{"compound": "WMoO6", "system": "sheet, +1.5% uniaxial strain along a shortest lattice vector, other dimensions held", "method": "revTPSS", "remark": "doubtful", "electron affinity [eV]": 6.85}
{"compound": "GaBP2", "space_group": "P3m1", "system": "-1.6% biaxial strain in the (0001) plane", "method": "PBE+D3(BJ)", "remark": "doubtful: the gap is so narrow that the bands may be inverted", "mean electron mass [m_e]": 0.31}
{"compound": "AuBiOSe", "space_group": "R3m", "method": "r2SCAN", "density of states within about 0.2 eV of the Fermi level [states/eV per atom]": 0.101}
{"compound": "WHfAg2S6", "space_group": "R3, No. 146", "method": "PBE", "calculated smallest direct gap [eV]": 0.592}
{"compound": "Hg5SSe4", "space_group": "R3m, No. 160", "method": "r2SCAN", "volume [Å³/atom]": 29.0}
{"compound": "M'-type yttrium tantalate", "system": "starting from the P2/c structure", "method": "PBEsol", "energy of formation [eV/atom]": -3.37, "experimental value": "formation enthalpy -2067 kJ/mol (M' monoclinic, powder, 298 K, oxide melt solution calorimetry with literature oxide enthalpies)"}
{"compound": "IrCo", "space_group": "P4/nmm, No. 129", "system": "P4/nmm ordering, 50% unlike pairs", "method": "PW91", "density of states within about 0.4 eV of the Fermi level [states/eV per atom]": 1.379, "spin polarisation near the Fermi level [%]": -9.03, "largest spin moment on one atom [μB]": 1.575}
{"compound": "MnNiB3O7", "space_group": "Cmme", "method": "PBE+U", "largest spin moment on one atom [μB]": 4.690}
{"compound": "AlGaO3", "space_group": "Cm, No. 8", "system": "(001) plane strained biaxially by -1%", "method": "PBEsol", "volume [Å³/atom]": 9.9}
{"compound": "Sn4Ge9Si3", "space_group": "P3m1, No. 156", "method": "PET-OMAD-S (machine-learned potential)", "bulk modulus [GPa]": 58}
{"compound": "Ti3SrBa2O9", "space_group": "Amm2, No. 38", "system": "-2.25% axial strain in the [100] direction", "method": "MACE-MPA-0 (machine-learned potential)", "volume [Å³/atom]": 13.1}
{"compound": "MoW2O9", "space_group": "Cmmm", "system": "-1.5% uniaxial strain along [001]", "method": "PBE", "volume [Å³/atom]": 15.1}